DFT results

Q: What does DFT-PBEsol give for Co$_{2}$Pt$_{4}$AuCu intermetallic (P4mm)?
A: The a is 2.717 angstrom, the c is 14.96 angstrom, the mass density is 17.42 g/cc and the mean nearest-neighbour distance is 2.614 angstrom.

Task: estimate the r2SCAN+rVV10 result for ZnSnSSe (P6$_{3}$mc).
Answer: a 3.926 angstrom, c 15.67 angstrom, mass density 4.686 g/cc, mean nearest-neighbour distance 2.489 angstrom, shortest center-to-vertex distance in the Sn coordination polyhedron 2.618 angstrom and maximum distance from Sn to its first-shell neighbors 2.794 angstrom

Task: estimate the HSE06+D3 result for C$_{12}$H$_{9}$NOS$_{2}$ (P2$_{1}$/c) (1 GPa).
Answer: a 6.722 angstrom, lattice constant b 7.042 angstrom, c 21.70 angstrom, mass density 1.602 g/cc, mean nearest-neighbour distance 1.202 angstrom and shortest center-to-vertex distance in the N coordination polyhedron 1.367 angstrom

Task: estimate the DFT-HSE06 result for Mg3BN3 (P4/mmm) (+1% uniaxial strain along [001]).
Answer: a 3.071 angstrom, c 7.938 angstrom, mass density 2.788 g/cc, mean nearest-neighbour distance 1.756 angstrom, shortest center-to-vertex distance in the N coordination polyhedron 1.340 angstrom and maximum distance from N to its first-shell neighbors 2.172 angstrom
As measured, Mg3BN3 (tetragonal, high-pressure phase) has a density of 2.75 g/cm³.

Task: estimate the HSE06+D3 result for IF5 (Cmc21) (at 1 GPa).
Answer: a 6.451 angstrom, lattice constant b 6.970 angstrom, c 8.361 angstrom, mass density 3.920 g/cc, mean nearest-neighbour distance 1.862 angstrom and shortest center-to-vertex distance in the I coordination polyhedron 1.815 angstrom
Experimentally, IF5 (C2/c) at ambient pressure has a density of 3.678 g/cm³ (273.15 K).

Q: What does r2SCAN+rVV10 give for Pd$_{2}$Se$_{3}$ (palladium selenide) (R-3m) (2 GPa)?
A: The a is 3.688 angstrom, the c is 23.59 angstrom, the mass density is 8.065 g/cc, the mean nearest-neighbour distance is 2.518 angstrom, the shortest center-to-vertex distance in the Pd coordination polyhedron is 2.483 angstrom and the maximum distance from Pd to its first-shell neighbors is 2.659 angstrom.

Task: estimate the DFT-r2SCAN result for Hf$_{5}$AlRh$_{4}$ intermetallic (P4/mmm).
Answer: a 3.350 angstrom, c 15.50 angstrom, mass density 12.71 g/cc, mean nearest-neighbour distance 2.815 angstrom, shortest center-to-vertex distance in the Al coordination polyhedron 2.879 angstrom and maximum distance from Al to its first-shell neighbors 3.350 angstrom

Q: What does DFT-r2SCAN give for Zr$_{2}$TiWN$_{4}$ (zirconium titanium tungsten nitride) (C2/m) (under biaxial strain of -1% in the (100) plane)?
A: The a is 10.29 angstrom, the lattice constant b is 3.104 angstrom, the c is 5.504 angstrom, the mass density is 9.058 g/cc, the mean nearest-neighbour distance is 2.157 angstrom and the shortest center-to-vertex distance in the Zr coordination polyhedron is 2.224 angstrom.

Task: estimate the DFT-r2SCAN result for Ti5Co3 (P4/mmm) (at 9 GPa).
Answer: a 2.941 angstrom, c 12.40 angstrom, mass density 6.444 g/cc, mean nearest-neighbour distance 2.546 angstrom, shortest center-to-vertex distance in the Co coordination polyhedron 2.533 angstrom and maximum distance from Co to its first-shell neighbors 2.941 angstrom

Task: estimate the r2SCAN+D3(BJ) result for 6R-TaSe$_{2}$ (under biaxial strain of +1% in the (0001) plane).
Answer: a 3.501 angstrom, c 37.71 angstrom, mass density 8.436 g/cc, mean nearest-neighbour distance 2.597 angstrom, shortest center-to-vertex distance in the Se coordination polyhedron 2.593 angstrom and maximum distance from Se to its first-shell neighbors 2.603 angstrom
Measurements on unstrained TaSe2 (2H, P63/mmc) find a density of 8.66 g/cm³. Measurements on unstrained TaSe2 (6R, R3m) find a = 3.46, c = 37.9 Å (phase reported at Ta excess x 0.03-0.25).

Task: estimate the DFT-r2SCAN result for NbPt$_{6}$Zn intermetallic (P4/mmm).
Answer: a 3.954 angstrom, c 7.796 angstrom, mass density 18.10 g/cc and mean nearest-neighbour distance 2.771 angstrom

Task: estimate the DFT-PBEsol result for Pb$_{3}$Hg$_{2}$S$_{2}$Te$_{3}$ (Cm).
Answer: a 14.96 angstrom, lattice constant b 4.305 angstrom, c 10.32 angstrom, mass density 8.604 g/cc, mean nearest-neighbour distance 2.835 angstrom and conventional-cell β 121.3 °

Task: estimate the DFT-r2SCAN result for Cu4Ge2Se3S3 (Pmm2) (Pmm2 order with 56% unlike pairs).
Answer: a 3.871 angstrom, lattice constant b 11.39 angstrom, c 5.412 angstrom, mass density 5.097 g/cc and mean nearest-neighbour distance 2.299 angstrom

Task: estimate the r2SCAN+D3(BJ) result for C$_{6}$H$_{9}$BF$_{3}$NO (P2$_{1}$/c).
Answer: a 7.507 angstrom, c 13.35 angstrom, mass density 1.612 g/cc, mean nearest-neighbour distance 1.154 angstrom and conventional-cell β 91.89 °
In experiments on it, a = 7.575, b = 7.524, c = 13.589 Å (98 K, X-ray diffraction, on the paper's own axes).

Task: estimate the DFT-r2SCAN result for Au$_{4}$In$_{3}$Sn$_{3}$Sb$_{2}$ (gold indium tin antimonide) (R3m).
Answer: a 4.653 angstrom, c 48.17 angstrom, mass density 9.555 g/cc, mean nearest-neighbour distance 2.866 angstrom, shortest center-to-vertex distance in the In coordination polyhedron 2.821 angstrom and maximum distance from In to its first-shell neighbors 3.435 angstrom

Task: estimate the HSE06+D3 result for La$_{2}$SnBr$_{2}$ (lanthanum tin bromide) (R-3m) (under biaxial strain of -2% in the (0001) plane).
Answer: a 4.457 angstrom, c 30.96 angstrom, mass density 5.205 g/cc, mean nearest-neighbour distance 3.109 angstrom, shortest center-to-vertex distance in the La coordination polyhedron 3.093 angstrom and maximum distance from La to its first-shell neighbors 3.172 angstrom

Task: estimate the DFT-r2SCAN result for TiAg intermetallic (R-3m).
Answer: a 2.840 angstrom, c 14.61 angstrom, mass density 7.603 g/cc and mean nearest-neighbour distance 2.840 angstrom

Q: What does DFT-PBEsol give for PtNi$_{4}$Zn intermetallic (Cmmm) (without spin polarization)?
A: The a is 3.611 angstrom, the lattice constant b is 10.64 angstrom, the c is 3.615 angstrom, the mass density is 11.85 g/cc and the mean nearest-neighbour distance is 2.467 angstrom.

Q: What does DFT-r2SCAN give for BaIrIn2 (Cmcm) (+1% biaxial strain in the (001) plane)?
A: The a is 4.534 angstrom, the lattice constant b is 11.76 angstrom, the c is 7.976 angstrom, the mass density is 8.737 g/cc, the mean nearest-neighbour distance is 2.880 angstrom and the shortest center-to-vertex distance in the In coordination polyhedron is 2.790 angstrom.
In experiments on BaIrIn2 (Cmcm), a = 4.433, b = 11.513, c = 8.06 Å (diffraction, on the paper's own axes).

Q: What does DFT-HSE06 give for Cu$_{2}$InAlS$_{2}$Se$_{2}$ (P1) (3 GPa)?
A: The a is 5.509 angstrom, the lattice constant b is 5.513 angstrom, the c is 6.708 angstrom, the mass density is 4.900 g/cc, the mean nearest-neighbour distance is 2.317 angstrom and the shortest center-to-vertex distance in the Al coordination polyhedron is 2.250 angstrom.

Q: What does DFT-HSE06 give for Mg$_{2}$BeZn$_{2}$Te$_{5}$ (magnesium beryllium zinc telluride) (I-4m2) (-0.8% strain applied along the [110] axis) (remark: doubtful: the cell may not be fully relaxed)?
A: The a is 4.310 angstrom, the c is 31.40 angstrom, the mass density is 4.707 g/cc, the mean nearest-neighbour distance is 2.643 angstrom, the shortest center-to-vertex distance in the Be coordination polyhedron is 2.516 angstrom and the maximum distance from Be to its first-shell neighbors is 2.516 angstrom.

Task: estimate the DFT-r2SCAN result for Zr2Au4Cd3 (P-3m1).
Answer: a 4.730 angstrom, c 8.999 angstrom, mass density 12.45 g/cc and mean nearest-neighbour distance 2.862 angstrom

Task: estimate the DFT-r2SCAN result for La2GaTe (Cmcm).
Answer: a 4.655 angstrom, lattice constant b 24.51 angstrom, c 4.429 angstrom, mass density 6.244 g/cc, mean nearest-neighbour distance 3.117 angstrom and shortest interatomic distance involving Ga 2.803 angstrom

Q: What does DFT-HSE06 give for Mg$_{3}$WN$_{4}$ (magnesium tungsten nitride) (C2/m) (under biaxial strain of +0.5% in the (001) plane)?
A: The a is 8.959 angstrom, the lattice constant b is 7.158 angstrom, the c is 6.049 angstrom, the mass density is 5.356 g/cc, the mean nearest-neighbour distance is 1.954 angstrom and the shortest center-to-vertex distance in the W coordination polyhedron is 1.862 angstrom.